First-principles data

With GGA-PBE, we obtain for tetragonal Na₃NbO₈ (I4̄2m, No. 121) (under biaxial strain of +2% in the (001) plane) an electron band mass of 2.40 m_e.
With PET-OMAD-S (machine-learned potential), we obtain for rhombohedral Sn₃Ge₃N₈ (R3̄m, No. 166) a bulk modulus K of 198 GPa.
With r²SCAN, we obtain for monoclinic MgAlPO₅ (P2₁/c, No. 14) ([010]–[001] shear strain: +2.25%) an E_strained − E_unstrained of 0.956 meV/atom and a shear stress of 1.097 GPa.
With LDA, we obtain for tetragonal Sr₂SnTiO₆ (I4/m, No. 87) (under biaxial strain of -1% in the (100) plane) an E_strained − E_unstrained of 2.830 meV/atom and an avg. in-plane stress (+ = tension) of -3.758 GPa.
Experiment gives unstrained FeCO3 (calcite type, R-3c) an ordered moment of 5 μB (for Fe, neutron diffraction). Calculations on calcite-type FeCO₃ (under biaxial strain of -2% in the (112̄0) plane) with r²SCAN yield a density of states N(E) averaged over approximately EF ± 0.2 eV of 0.772 states/eV per atom, a spin polarisation near the Fermi level of -100 % and a maximum spin magnetic moment on a single atom of 3.665 μB.
With r²SCAN, we obtain for orthorhombic HfTiO₄ (Pmmm, No. 47) ([001]–[100] shear strain: +2.25%) an E_strained − E_unstrained of 1.991 meV/atom and a shear stress of 2.466 GPa.
In experiments on CuInTe2 (I-42d), the volume is 29.33 Å³/atom (diffraction). Calculations on chalcopyrite CuInTe₂ with PBE+D3 yield a cell volume per atom of 30.5 A^3/atom.
Calculations on trigonal In₃P₂As (P3m1, No. 156) with GFN1-xTB (tight binding) yield an elastic stiffness constant C44 of 17.84 GPa, a Voigt-Reuss-Hill Poisson ratio ν_VRH of 0.350, a Vickers hardness predicted by an empirical model of 3.145 GPa, a longitudinal sound velocity vl (polycrystalline) of 4.276 km/s, a speed of sound (shear waves, polycrystal) of 2.056 km/s and an elastic Debye temperature θD of 229.3 K.
Calculations on tetragonal HfWO₄ (P4/mmm, No. 123) (under uniaxial strain of +1.5% in the [001] direction) with WC yield a calculated band gap Eg of 0.00 eV.
With GGA-PBEsol, we obtain for NiO (R-3m) (+3.6% shear strain between [1-100] and [0001]) a mean nearest-neighbour distance of 2.043 Å, a minimum first-shell coordination distance d_min of O of 2.043 Å and a maximum first-shell O–neighbour separation r_max of 2.095 Å.
Calculations on orthorhombic Hf₂ZrTiO₈ (Pmm2, No. 25) (under biaxial strain of +2% in the (001) plane) with GGA-PBE yield a calculated minimum vertical band gap of 3.461 eV.
With revPBE, we obtain for Zr5CrN6 (Pmmm) (remark: doubtful: it includes the strain energy of another functional's geometry) a formation energy per atom of -1.55 eV atom⁻¹.
Experimentally, unstrained Cu2HgGeS4 (high-temperature orthorhombic, Pmn21) has a band gap of 1.6 eV. With HSE03, we obtain for stannite Cu₂HgGeS₄ ((001) biaxial strain, ε∥ = +2.25%, ε⊥ = 0) a calculated band gap Eg of 0.71 eV.
Calculations on HfTa3Si4 (Pmmn) with PET-OMAD-S (machine-learned potential) (remark: without LO-TO splitting) yield an ω_max(Γ) of 385 1/cm.
With r²SCAN, we obtain for Ga-II (I4̄3d, No. 220) ((111) biaxial strain, ε∥ = +1%, ε⊥ = 0) a mean nearest-neighbour distance of 2.805 Å, a minimum first-shell coordination distance d_min of Ga of 2.805 Å and a maximum first-shell Ga–neighbour separation r_max of 2.824 Å.
With r²SCAN, we obtain for monoclinic HfTiTa₂Si₈ (Pm, No. 6) ((001) biaxial strain, ε∥ = -3.6%, ε⊥ = 0) a calculated band gap Eg of 0.00 eV.
With r²SCAN, we obtain for rhombohedral LaBiAl₂O₆ (R32, No. 155) a calculated band gap Eg of 3.08 eV.
Calculations on orthorhombic LaLuO₃ (Pnma, No. 62) with GGA-PBE yield a ρ_calc of 8.179 g/cm³, a mean nearest-neighbour distance of 2.240 Å, an a of 6.008 Å, a unit cell dimension b of 8.399 Å, a c of 5.824 Å and a mean distance between the lutetium site and the 6 closest atoms of 2.215 Å.
Calculations on LiInPCl (R3m) (at 2 GPa) with PBE+D3(BJ) (remark: without LO-TO splitting) yield an ω_max(Γ) of 316 1/cm.
Experimentally, Sn (α, Fd-3m) has a band gap of 0.0 eV (0 K). Calculations on Sn (Fm-3m) with rVV10 yield a calculated band gap Eg of 0.00 eV.
With LDA, we obtain for InVTe3 (P3m1) a density of states N(E) averaged over approximately EF ± 0.2 eV of 0.692 states/eV per atom, a spin polarisation near the Fermi level of 92.97 % and a maximum spin magnetic moment on a single atom of 1.940 μB.
Calculations on NbWSe4 (P-3m1) with PET-OMat-S (machine-learned potential) (remark: doubtful: it includes the strain energy of another functional's geometry) yield a formation energy per atom of -0.66 eV atom⁻¹.
With GGA-PBE, we obtain for orthorhombic Ta₃NbO₁₀ (Amm2, No. 38) (under biaxial strain of -3.6% in the (001) plane) a calculated minimum vertical band gap of 3.124 eV.
Calculations on NbMoS2Se2 (P3m1) with GFN1-xTB (tight binding) yield a cell volume per atom of 17.6 A^3/atom.
Experiment gives TiC (Fm-3m) at ambient pressure a volume of 10.13 Å³/atom (diffraction). Calculations on rocksalt TiC (at 10 GPa) with MEAM (force field) yield a cell volume per atom of 10.4 A^3/atom.
Calculations on orthorhombic LiCuO₂ (Cmcm, No. 63) with MACE-MPA-0 (machine-learned potential) yield a formation energy per atom of -1.18 eV atom⁻¹.
Calculations on monoclinic Mg₅CdO₆ (C2/m, No. 12) (under biaxial strain of +1.5% in the (001) plane) with GGA-PBEsol yield a calculated band gap Eg of 2.69 eV.
With GGA-PBE, we obtain for hexagonal close-packed Lu (remark: without LO-TO splitting) an ω_max(Γ) of 121 1/cm.
With B3LYP, we obtain for monoclinic TiSiO₄ (P2, No. 3) (under biaxial strain of +1.5% in the (100) plane) a calculated minimum vertical band gap of 5.888 eV.
Experiment gives unstrained Fe (Im-3m) a volume of 11.70 Å³/atom (8 K, diffraction). With GGA-PBE, we obtain for Fe (I4/mmm) (+1% biaxial strain in the (001) plane) a cell volume per atom of 10.9 A^3/atom.
In the lab, LaAlO3 (Pm-3m) shows a volume of 11.11 Å³/atom (diffraction). With LDA, we obtain for tetragonal LaAlO₃ (I4/mcm, No. 140) a cell volume per atom of 10.5 A^3/atom.
Calculations on smithsonite (ZnCO₃) (R3̄c, No. 167) (under biaxial strain of -0.8% in the (0001) plane) with r²SCAN yield an ε⊥ (normal to the (0001) plane) of 0.820 %.